Simulation summary

- hcp Zr: r2SCAN+SOC atomic volume 23.5 A^3/atom [measured: volume 23.28 Å³/atom (diffraction)]
- Pd₂CoSi₆ [Immm], at 2.5 GPa: r2SCAN D(E) averaged from about 0.2 eV below to about 0.2 eV above E_F 0.159 states/eV per atom
- ordered Sn₁.₅Ge₁.₅As₄ [R3]: PBE lowest q = 0 optical phonon frequency ν_opt (minus sign if imaginary) 32.52 1/cm
- GaAlP2 [P3m1]: PBE C33 172.0 GPa, C44 39.11 GPa, isotropic Poisson ratio (VRH) 0.249, Vickers hardness (empirical model) 7.225 GPa, v_L (polycrystal) 6.737 km/s, v_t (polycrystal) 3.894 km/s
- bcc Co: SevenNet-0 (machine-learned potential) (remark: doubtful: the cell is unstable against strain in DFT) G_VRH 40.53 GPa, isotropic Young's modulus in the Voigt–Reuss–Hill (VRH) scheme 104.7 GPa, C11 86.08 GPa, C12 82.38 GPa, C44 126.3 GPa, isotropic Poisson ratio (VRH) 0.291 [measured: Co (P63/mmc): shear modulus 80 GPa (298 K), Young's modulus 210 GPa (298 K); Co (hexagonal, P63/mmc): Poisson's ratio 0.31]
- Cd2BiCl [R3m]: LDA E_f -0.20 eV atom⁻¹
- SnSe₂, ultrathin sheet: PBEsol valence band maximum below the vacuum level 5.99 eV
- LuLaSe₃ [P2₁/m]: PBE atomic volume 30.2 A^3/atom